| Crystal | Symmetry | System | Functional | Cell volume per atom [Å3/atom] | lab value |
|---|---|---|---|---|---|
| C₂₄H₁₈N₆ | P1̄ | ε_biax = +2.4% in the (010) plane | PET-OMat-S+D3(BJ) (machine-learned potential) | 10 | unstrained C24H18N6 (P-1): volume 10.20 Å³/atom (298 K, diffraction) |
| V₅MoC₄ | P4/m | - | GGA-PBEsol | 9 | - |
| BaCu₂O₂ | I4₁/amd | - | LDA | 16 | volume 16.48 Å³/atom (diffraction) |
| NiTlSe | C2/m | - | GGA-PBEsol | 21 | - |